First-principles data

Within r²SCAN+rVV10, orthorhombic La2TiO5 (temperature: 300) is found to have a largest eigenvalue of κ_lat (r2SCAN, phonon BTE, T = 300 K) of 4.46 W m⁻¹ K⁻¹, an average lattice thermal conductivity κL at 300 K without isotope scattering (Boltzmann transport equation, r2SCAN) of 2.83 W m⁻¹ K⁻¹, a fractional four-phonon contribution to the inverse lifetime of heat-carrying phonons at 300 K from Boltzmann transport theory at the r2SCAN level of 15.4 %, a phonon MFP at 50% of cumulative κL at 300 K from the Boltzmann transport equation with r2SCAN of 15.6 nm, a lattice thermal conductivity along the a axis at 300 K from the Boltzmann transport equation with r2SCAN of 1.99 W m⁻¹ K⁻¹ and a lattice thermal conductivity along the b axis at 300 K (BTE, r2SCAN) of 4.46 W m⁻¹ K⁻¹.
Ru2ZrSi (space group Fm-3m, No. 225) (temperature: 900, carriers: holes, doping: 19) was studied in AMSET, without screening, in r²SCAN with spin-orbit coupling, where its thermoelectric power from AMSET for 10¹⁹ holes/cm³ at 900 K equals 318 μV K⁻¹.
Tl2Mg8Te9 (space group Pm-3m) was studied in HSE06 hybrid DFT, where its computed bandgap energy equals 2.84 eV.
Within r²SCAN+rVV10, Hf2As3Se (space group P4mm) is found to have a computed bandgap energy of 0.00 eV.
(ClF2)(PF6) (space group P-1) was studied in the Bethe-Salpeter equation for an X-ray absorption spectrum (on r²SCAN's bands), where its BSE absorption cross-section at the first Cl K-edge peak equals 1.11 Mb.
Within r2SCAN meta-GGA, a scandium arsenide(11-22) slab (space group P-6m2, No. 187) is found to have an ionization energy of 4.53 eV.
Pd2B (space group Fm-3m) was studied in r2SCAN meta-GGA, where its cell volume per atom equals 12.6 Å³/atom. As measured, Pd2B (Pnnm) has a volume of 12.47 Å³/atom (diffraction).
NbNi (space group Fd-3m, No. 227) was studied in r2SCAN meta-GGA, where its enthalpy of formation equals -0.13 eV atom⁻¹. When NbNi (phase not stated) is measured, the formation enthalpy is -45.2 kJ/mol, or -0.234 eV/atom.
Lu4Sc4OsIr7 (space group P-43m, No. 215) was studied in phonons alone in r²SCAN, at 300 K, where its electron mean free path λ at 300 K (r2SCAN) equals 80.9 nm.
HoSnF7 (space group P21, No. 4) was studied in r²SCAN0 (remark: 4f levels left out), where its computed direct gap Eg^dir equals 8.99 eV.
Within r2SCAN meta-GGA, TiNb2C3 (space group C2/m) is found to have a superconducting gap variation over the Fermi surface (r2SCAN) of 29 %, a ξ0 (clean limit, r2SCAN) of 67 nm, a clean-limit London penetration depth (r2SCAN) of 44 nm, a twice the first moment of the Eliashberg function α²F(ω) in r2SCAN of 1349 meV², a r2SCAN logarithmically averaged phonon energy ħω_log of 33.2 meV and a thermodynamic critical field Hc at 0 K of 86 mT.
Within ensemble Monte Carlo (on r²SCAN's valleys corrected by HSE06), AgIn2AsS2 (space group Cmc21, No. 36) (bands: hse06, direction: fastest, kelvin: 300, field: 100, length: 50) is found to have a peak electron drift velocity of 2.15 10⁷ cm/s, a field strength at which the electron drift velocity rises to 90% of its maximum of 13 kV/cm, a field Ep at the maximum of the electron velocity-field characteristic of 17 kV/cm, a (v_peak − vd(2E_peak))/v_peak for electrons of 29 %, an average electron velocity over the first 50 nm at 100 kV/cm of 4.30 10⁷ cm/s and a longitudinal electron mobility (∥ E, Monte Carlo) of 2100 cm² V⁻¹ s⁻¹.
The (112) surface of TaNiIr (space group Pnma) (no spin) was studied in r2SCAN meta-GGA, where its surface energy equals 2.77 J m⁻².
Hg2SiSe4 (space group P-42m, No. 111) (carriers: holes, per-atom: 0.1) was studied in r2SCAN meta-GGA, where its r2SCAN Tc for p-type doping of 0.1 holes per atom equals 2.3 K, its anisotropic Tc at a doping of 0.1 holes per atom (r2SCAN) equals 2.5 K, its e-ph coupling parameter for 0.1 doped holes per atom using the r²SCAN functional equals 0.71 and its r2SCAN ωln for hole doping of 0.1 per atom equals 6.5 meV.
vanadium monoboride (space group I41/amd, No. 141) (spin-orbit: if heavy) was studied in anisotropic Eliashberg theory in r²SCAN, where its r2SCAN superconducting critical temperature from the anisotropic Eliashberg equations with any spin–orbit coupling (SOC) correction applied equals 0.0 K.
Within r2SCAN meta-GGA, GdAu3O6 (space group C2/m, No. 12) is found to have a cell volume per atom of 14.2 Å³/atom.